B2NP [P-6m2, No. 187] was studied in r2SCAN+rVV10, where its calculated minimum vertical band gap equals 0.579 eV.

MgCd3S2Se2 [Amm2, No. 38] was studied in HSE, where its calculated minimum vertical band gap equals 2.241 eV.

Zn2InAl3O8 [R-3m, No. 166] was studied in GGA-PBE, where its calculated minimum vertical band gap equals 2.814 eV.

Within HSE, NaLi2CuTiSe4 [P-42m, No. 111] is found to have a calculated minimum vertical band gap of 2.930 eV.

Sr2HfPbO6 [I4/m, No. 87] was studied in PW91, where its calculated minimum vertical band gap equals 1.776 eV.

Within HSE06@PBE, magnesium tungstate (MgWO4) [I41/amd, No. 141] is found to have a calculated minimum vertical band gap of 6.278 eV. As measured, MgWO4 (P2/c) has a band gap of 4.95 eV (77 K, excitation threshold of thermally stimulated luminescence).

A 2D sheet of ordered GeS0.5Se0.5 was studied in HSE06@PBE, where its calculated minimum vertical band gap equals 1.891 eV.

Within PBE+D3, Li16Sb2N8O [R-3, No. 148] (at 9 GPa) is found to have a calculated minimum vertical band gap of 3.045 eV.

Within B3LYP, 1T-tin diselenide [P-3m1, No. 164] is found to have a calculated minimum vertical band gap of 1.860 eV. When SnSe2 (P-3m1) is measured, the smallest direct gap is 1.62 eV (CdI2 type, single crystal, 300 K, forbidden direct transitions, optical absorption edge).

Within PBE+D4, ZnCdSeTe [Pmm2, No. 25] (+1% [010] uniaxial strain) is found to have a calculated minimum vertical band gap of 0.567 eV.

Within HSE06@PBE, zincblende Si0.5Ge0.5 ([110], [001] shear strain component = +2.25%) is found to have a calculated minimum vertical band gap of 2.321 eV.

MgHgW2O8 [P2, No. 3] was studied in GGA-PBE, where its calculated minimum vertical band gap equals 2.620 eV.

ordered CdSe0.25Te0.75 [Pmm2, No. 25] was studied in r²SCAN, where its calculated minimum vertical band gap equals 0.976 eV.

Cd2InAlO5 [P63/mmc, No. 194] was studied in HSE06@PBE, where its calculated minimum vertical band gap equals 1.930 eV.

Within r²SCAN, InSbTe3 [Cm, No. 8] (at 1 GPa) is found to have a calculated minimum vertical band gap of 0.720 eV.

Rb5CuSe3 [P-62m, No. 189] ((11-20)-plane biaxial strain: +3%, cell clamped out of plane) was studied in GGA-PBE, where its calculated minimum vertical band gap equals 0.323 eV.